Computed values

1. chalcopyrite silver gallium sulfide: DD-r2SCANH with spin-orbit coupling theoretical electronic band gap 2.65 eV; vs experimental value: band gap = 2.73 eV